DFT results

| Compound | Space group | Method | Result | lab value |
|---|---|---|---|---|
| Mg4VN4 | P-1 | r2SCAN | B0 135 GPa | - |
| Na2CdTiO4 | I-4 | r2SCAN | energy separation between the two highest valence bands 0.01 eV | - |
| KTP-type RbSnO(AsO4) | - | r2SCAN | electron density-of-states effective mass 0.39 mₑ; effective density of states at the conduction band edge at 300 K 6.1e+18 cm^-3; splitting between the lowest and second-lowest conduction bands 0.86 eV; valence-band hole effective mass 3.8 mₑ; hole DOS effective mass 5.9 mₑ; effective valence band density of states (300 K) 3.6e+20 cm^-3 | - |
| FePtP | P4/nmm | r2SCAN | principal EFG component Vzz at the Fe site 3.95 ×10²¹ V/m²; (Vxx − Vyy)/Vzz at the Fe site 0.00; principal EFG component Vzz at the P site -0.87 ×10²¹ V/m²; (Vxx − Vyy)/Vzz at the P site 0.00 | - |
| NbIBrCl2 | Immm | r2SCAN | r2SCAN-calculated gap in the absence of spin-orbit effects 1.22 eV | - |
| LaY3S4 | Cmmm | r2SCAN | L* (CIELAB colour) 83; colour parameter a* 3; yellowness (b*) 28; chroma (C*ab) 28 | - |
| Pt2ZnGa4 | R-3m | r2SCAN | B0 65 GPa | - |
| SrCu2Ga2Al | Cmcm | r2SCAN | ε″ (interband, 0.5 eV) 46; ε″ (interband, 0.75 eV) 21; ε″ (interband, 1 eV) 32; ε″ (interband, 1.25 eV) 39; ε″ (interband, 1.5 eV) 31; ε″ (interband, 2 eV) 27 | - |
| LiTlPuBr6 | P-31c | r²SCAN+rVV10 | magnitude of ms(Pu) with SOC 3.82 μB; net spin moment with SOC 3.86 μB per formula unit | - |
| VWN | P4/nmm | r2SCAN | avg. Im ε_inter for λ from 800 to 2500 nm 43 | - |
| Ge(BF4)2 | C2 | r²SCAN+rVV10 shifted to the HSE06 gap | photon energy at which the direct absorption coefficient reaches 1 μm⁻¹ 7.34 eV; calculated blueshift of the absorption onset from the bandgap 0.05 eV; photon energy at which the direct absorption coefficient reaches 10 μm⁻¹ 7.46 eV; direct contribution to the absorption coefficient at 589 nm 0.00 per μm; ideal solar cell efficiency η (thickness L = 0.5 μm, direct absorption) 0.0 % | - |
| CsICl3 | I4/mmm | r²SCAN+rVV10 | hole effective mass mh* in the (001) plane 0.31 mₑ | - |
| Nb4NiInC2 | P-6m2 | r2SCAN | n(Nb 4d) per atom summed over filled states 4.1; occupied Nb 4d band center relative to the Fermi level -3.14 eV; n(Ni 3d) per atom summed over filled states 8.8; occupied Ni 3d band center relative to the Fermi level -2.05 eV; n(In 5s) per atom summed over filled states 1.0; occupied In 5s band center relative to the Fermi level -6.00 eV | - |
| SrLaAg2Ge2 | P-3m1 | r2SCAN | ε″ (interband, 3 eV) 7.9; ε″ (interband, 5 eV) 6.9 | - |
| NbCr2P | Cmcm | r2SCAN | maximum integrated spin magnetization within an atomic sphere 2.26 μB; energy of the lowest competing magnetic order relative to the lowest altermagnetic order -150 meV per magnetic atom | - |
| ZnCr(BO3)2 | R-3 | r²SCAN+U | magnetization M 0.20 Bohr magnetons per atom | - |
| cubic antiperovskite Sr3SiO | Pm-3m | r²SCAN+rVV10 | K/G 1.25; longitudinal sound velocity 5.27 km s⁻¹; transverse sound velocity 3.28 km s⁻¹; mean acoustic wave velocity 3.62 km s⁻¹; Debye temperature 367 K; lower limit of lattice thermal conductivity 0.77 W m-1 K-1 | - |
| Ti5Pd6Zn | Immm | r2SCAN | principal EFG component Vzz at the Zn site -0.96 ×10²¹ V/m²; (Vxx − Vyy)/Vzz at the Zn site 0.29; Zn quadrupolar coupling constant CQ (absolute value) 2.84 MHz; highest Zn NQR frequency 0.838 MHz | - |
| Ni14CuAl | Amm2 | r2SCAN | Fermi-level density of states 1.06 per eV per atom | - |
| TlV2Cl8 | C2/m | r²SCAN+U+rVV10 | stiffness coefficient c11 25.3 GPa; stiffness coefficient c12 6.7 GPa; stiffness coefficient c13 11.6 GPa; stiffness coefficient c22 22.5 GPa; stiffness coefficient c23 7.0 GPa; stiffness coefficient c33 23.0 GPa | - |
| MnCoNiAl | F-43m | r2SCAN | magnetization M 1.25 Bohr magnetons per atom | MnCoNiAl (alloy, Pm-3m): saturation moment per atom 1.17 μB (0 K, VSM at 1.5 T) |
| BiSnBS4 | P2_1 | r²SCAN+rVV10 | G 13.9 GPa; E 34.9 GPa; Poisson's coefficient ν 0.25; theoretical density 4.76 g/cc; B 22.0 GPa; universal anisotropic index 2.9 | - |
| Ti2CoZn2 | I4/mmm | r2SCAN | B0 119 GPa | - |
| Ca2PtAu2 | C2/m | r2SCAN | L* (CIELAB colour) 73; colour parameter a* 0.00; yellowness (b*) -1; chroma (C*ab) 1 | - |